First-principles data

Q: What does r2SCAN+D3(BJ) give for InO6ScZn3 (space group R3m, No. 160)?
A: The electron effective mass m* is 0.26 m_0.

Task: estimate the r²SCAN result for Cu2In5 (space group I4/mmm, No. 139).
Answer: electronic DOS in a window of about ±0.2 eV centered on the Fermi energy 0.422 states/eV per atom

Task: estimate the WC result for BaCuSnO4 (space group I4mm) (remark: doubtful).
Answer: electronic DOS in a window of about ±0.2 eV centered on the Fermi energy 0.146 states/eV per atom

Q: What does r²SCAN give for ordered Hf0.5Zr0.5O2 (space group Pc, No. 7) (biaxial ε∥ = -1.6%, (001) plane)?
A: The calculated Eg^dir is 4.736 eV.

Task: estimate the revPBE result for Ga2InP3 (space group R3, No. 146) (4.5 GPa).
Answer: volume per atom 22.1 Å3/atom

Task: estimate the GGA-PBE result for Fe (space group Fm-3m, No. 225) (remark: doubtful).
Answer: electronic DOS in a window of about ±0.2 eV centered on the Fermi energy 1.608 states/eV per atom, Fermi velocity averaged over the Fermi surface 3.770 10⁵ m/s, direction-averaged ωp 8.497 eV and direction-averaged ρλ 3.102 10⁻¹⁶ Ω m²
Measurements on Fe (Im-3m) find a plasma energy of 4.1 eV.

Q: What does PET-OMat-S (machine-learned potential) give for Bi2FeO6Ru (space group R3, No. 146)?
A: The softest optical mode frequency at q = 0 (negative if unstable) is 84.38 cm^-1.

Q: What does r²SCAN give for ordered Ga0.375Al0.625As (space group P3m1, No. 156) (biaxial ε∥ = +2.4%, (11-20) plane)?
A: The electron effective mass m* is 0.10 m_0.

Task: estimate the PET-OMAD-S (machine-learned potential) result for Al3AsP2 (space group P3m1, No. 156).
Answer: G_VRH 39.05 GPa, isotropic Young's modulus in the Voigt–Reuss–Hill (VRH) scheme 100.4 GPa, elastic tensor component C11 135.5 GPa, elastic tensor component C12 58.17 GPa, elastic tensor component C13 40.54 GPa and elastic tensor component C33 154.2 GPa

Q: What does GGA-PBEsol give for HfO7SnSr3 (space group I4mm, No. 107) (biaxial ε∥ = +1.5%, (001) plane)?
A: The volume per atom is 14.6 Å3/atom.

Task: estimate the GGA-PBEsol result for Cu2MoNa2O6 (space group C2, No. 5).
Answer: net magnetization 0.00 Bohr magnetons per atom

Q: What does PET-MAD-S 1.6 (machine-learned potential) give for BiCa4OP (space group I4mm, No. 107) (remark: without LO-TO splitting)?
A: The highest-frequency Γ mode without LO–TO splitting is 385 cm^-1.

Q: What does GGA-PBEsol give for CHf2N3Nb2 (space group R-3m, No. 166)?
A: The ΔHf is -1.38 eV/atom.

Task: estimate the GGA-PBEsol result for DyScTe2 (space group R-3m).
Answer: net magnetization 1.08 Bohr magnetons per atom

Task: estimate the RPBE result for BaO3Sr2 (space group P-3m1, No. 164) (uniaxially strained by -1% along [0001]).
Answer: volume per atom 19.5 Å3/atom

Task: estimate the r²SCAN result for CFeMn2Sn (space group P4/mmm, No. 123).
Answer: net magnetization 1.47 Bohr magnetons per atom

Task: estimate the GFN1-xTB (tight binding) result for Ge3Si11 (space group Imm2, No. 44).
Answer: calculated Eg^dir 0.403 eV

Q: What does GGA-PBEsol give for ordered W0.5Mo0.5N (space group C2/m, No. 12) (uniaxially strained by +1.6% along [010])?
A: The lattice constant a is 12.36 Å, the cell parameter along the b axis is 2.875 Å, the length of lattice vector c is 7.491 Å, the crystallographic density Dx is 12.82 g/cc, the average distance from each atom to its closest neighbor is 2.161 Å and the shortest W nearest-neighbour distance is 2.155 Å.

Q: What does MEAM (force field) give for CoFe (space group R-3m, No. 166)?
A: The volume per atom is 11.6 Å3/atom.
Experimentally, CoFe (Pm-3m) has a volume of 11.66 Å³/atom (diffraction).

Task: estimate the MACE-MPA-0 (machine-learned potential) result for AlInO3 (space group Cm, No. 8) (biaxial ε∥ = +1%, (010) plane).
Answer: volume per atom 12.0 Å3/atom

Q: What does r²SCAN give for ordered Ta2.5Nb0.5CN2 (space group Cm, No. 8) (uniaxially strained by +1.5% along [001])?
A: The longest center-to-vertex distance in the Ta coordination polyhedron is 2.214 Å and the average transverse strain is -0.370 %.

Q: What does GGA-PBEsol give for Co2Fe3Ni7 (space group P-4m2, No. 115) (biaxial ε∥ = -2.4%, (001) plane)?
A: The strain perpendicular to the (001) plane is 2.816 %.

Q: What does MACE-MPA-0 (machine-learned potential) give for GeGaInTe4 (space group I-4m2)?
A: The softest optical mode frequency at q = 0 (negative if unstable) is -83.22 cm^-1.

Task: estimate the SevenNet-l3i5 (machine-learned potential) result for H2NaO9P3 (space group P-1, No. 2).
Answer: softest optical mode frequency at q = 0 (negative if unstable) 71.69 cm^-1